{"compound": "C₆H₁₂CaMnO₁₂ (311̄)", "space_group": "No. 15", "system": "top layer H (out of CH₄O), then H, HO (out of HO₂), a half-occupied layer of H₂O₂, O (out of HO₂), CH₃O (out of CH₄O) and O, from the bulk band edges", "method": "r²SCAN+U+rVV10", "electron affinity (EA) [eV]": 1.89}
{"compound": "melilite-type CuBa₂Ge₂O₇ (110)", "system": "top layer Ba, then 2 O, from the bulk band edges", "method": "HSE06", "electron affinity (EA) [eV]": 1.46}
{"compound": "CdHg₂MgSe₄ (110)", "space_group": "No. 121", "system": "top layer MgCdSe₂, then Hg₂Se₂, from the bulk band edges", "method": "HSE06", "electron affinity (EA) [eV]": 4.88}
{"compound": "beta-SnSe", "space_group": "Cmcm", "system": "(010) surface, ending in Sn over Se, from the bulk band edges", "method": "r²SCAN+rVV10", "electron affinity (EA) [eV]": 4.01, "lab value": "SnSe (orthorhombic (GeS-type, Pnma)): electron affinity = 4.03 eV ((100) face, photoemission plus optical absorption)"}
{"compound": "Ag₂SiTe₃ (001)", "space_group": "No. 14", "system": "top layer Ag, then Te, from the bulk band edges", "method": "r²SCAN+rVV10", "electron affinity (EA) [eV]": 4.16}
{"compound": "RhAsO₄ (101)", "space_group": "No. 109", "system": "top layer As, then O, from the bulk band edges", "method": "HSE06", "electron affinity (EA) [eV]": 4.01}
{"compound": "MoCaSr₂O₆ (100)", "space_group": "No. 59", "system": "top layer a half-occupied layer of O, then O, Sr₂CaMoO₂, O and 2 O, from the bulk band edges", "method": "r2SCAN", "electron affinity (EA) [eV]": 3.49}
{"compound": "UNiSr₂O₆ (101̄)", "space_group": "No. 14", "system": "top layer a half-occupied layer of O, then a half-occupied layer of O and O, from the bulk band edges", "method": "r²SCAN+U", "electron affinity (EA) [eV]": 3.77}
{"compound": "Al₂Cu₂TeSe₃ (201̄)", "space_group": "No. 5", "system": "top layer Cu, then Se, from the bulk band edges", "method": "r2SCAN", "electron affinity (EA) [eV]": 3.75}
{"compound": "AlInCu₂S₄ (101)", "space_group": "No. 82", "system": "top layer Cu, then S, from the bulk band edges", "method": "r2SCAN", "electron affinity (EA) [eV]": 4.22}
{"compound": "AlCa₃Na₃P₄ (213̄0)", "space_group": "No. 186", "system": "top layer Na (out of NaCa), then Ca, Na (out of NaAlP), P, P, Ca, Na, P, AlP (out of NaAlP), Ca (out of NaCa) and NaCa, from the bulk band edges", "method": "r2SCAN", "electron affinity (EA) [eV]": 1.07}
{"compound": "Ba3CaSb2O9", "space_group": "C2/c", "system": "(100) surface, ending in 2 O over O, from the bulk band edges", "method": "r2SCAN", "electron affinity (EA) [eV]": 2.19}
{"compound": "C₂H₇N₄NaO₂ (010)", "space_group": "No. 62", "system": "top layer 2 H, then O and H, from the bulk band edges", "method": "HSE06", "electron affinity (EA) [eV]": 0.08}
{"compound": "ZnLaPO (101)", "space_group": "No. 129", "system": "top layer La, then ZnO, from the bulk band edges", "method": "HSE06", "electron affinity (EA) [eV]": 1.66}
{"compound": "6H-zinc sulfide (101̄0)", "space_group": "No. 186", "system": "top layer a half-occupied layer of ZnS, then ZnS, from the bulk band edges", "method": "HSE06", "electron affinity (EA) [eV]": 3.44, "lab value": "ZnS (cubic, F-43m): electron affinity = 3.9 eV (298 K)"}
{"compound": "Cs₃U₂O₁₀P (100)", "space_group": "No. 15", "system": "top layer O, then O, O and CsUP, from the bulk band edges", "method": "HSE06", "electron affinity (EA) [eV]": 2.53}
{"compound": "Ca₅Si₂N₆ (112̄)", "space_group": "No. 12", "system": "top layer Ca, then Ca₂N₂, from the bulk band edges", "method": "r2SCAN", "electron affinity (EA) [eV]": -0.08}
{"compound": "weberite CrNiNa₂F₇ (011)", "system": "top layer F (out of 3 F), then F, from the bulk band edges", "method": "r²SCAN+U", "electron affinity (EA) [eV]": 4.00}
{"compound": "Zn2SiO5", "space_group": "Imm2", "system": "(110) surface, ending in half a plane of O over ZnO, from the bulk band edges", "method": "r2SCAN", "electron affinity (EA) [eV]": 4.15}
{"compound": "ZnHgS₂ (010)", "space_group": "No. 26", "system": "top layer HgS, then Zn, from the bulk band edges", "method": "r2SCAN", "electron affinity (EA) [eV]": 4.95}
{"compound": "In2IrO6", "space_group": "P42/mnm", "system": "(100) surface, ending in O over 2 O, from the bulk band edges", "method": "r2SCAN", "electron affinity (EA) [eV]": 6.94}
{"compound": "WPdBaO₆ (112̄0)", "space_group": "No. 149", "system": "top layer O, then O, from the bulk band edges", "method": "HSE06", "electron affinity (EA) [eV]": 4.61}
{"compound": "strontium nitrate (Sr(NO₃)₂)", "space_group": "No. 205", "system": "(111) slab, top layer 3 O, then 3 O and 3 N, from the bulk band edges", "method": "HSE06", "electron affinity (EA) [eV]": 3.93}
{"compound": "HgAg₂GeTe₃S (010)", "space_group": "No. 8", "system": "top layer Te, then Ag, from the bulk band edges", "method": "r²SCAN+rVV10", "electron affinity (EA) [eV]": 5.10}
{"compound": "ferroelectric LiNbO3", "space_group": "R3c", "system": "(11-20) surface, ending in half a plane of O over half a plane of O and O, from the bulk band edges", "method": "HSE06", "electron affinity (EA) [eV]": 4.19, "lab value": "LiNbO3 (R3c): electron affinity = 1.5 eV"}
{"compound": "RuBi₃O₇ (111)", "space_group": "No. 20", "system": "top layer O (out of Bi₂O), then O, from the bulk band edges", "method": "r2SCAN", "electron affinity (EA) [eV]": 4.99}
{"compound": "RbHgSbSe3", "space_group": "P21/c", "system": "(010) surface, ending in Rb (out of RbSe) over half a plane of Hg, Se (out of RbSe) and 2 Se, from the bulk band edges", "method": "r²SCAN+rVV10", "electron affinity (EA) [eV]": 2.56}
{"compound": "Cu₂BiO₄ (110)", "space_group": "No. 88", "system": "top layer O, then Bi, from the bulk band edges", "method": "r2SCAN", "electron affinity (EA) [eV]": 5.25}
{"compound": "Ta₂MnCa₂O₈ (100)", "space_group": "No. 15", "system": "top layer a half-occupied layer of Mn, then O, from the bulk band edges", "method": "HSE06", "electron affinity (EA) [eV]": 1.41}
{"compound": "TiBa₂S₄ (001)", "space_group": "No. 11", "system": "top layer Ba, then S, from the bulk band edges", "method": "r²SCAN+rVV10", "electron affinity (EA) [eV]": 2.00}
{"compound": "V₃CuO₈ (001)", "space_group": "No. 2", "system": "top layer O, then O and V, from the bulk band edges", "method": "r2SCAN", "electron affinity (EA) [eV]": 6.93}
{"compound": "CaSrN₂ (001)", "space_group": "No. 12", "system": "top layer Ca, then N, from the bulk band edges", "method": "r2SCAN", "electron affinity (EA) [eV]": 1.36}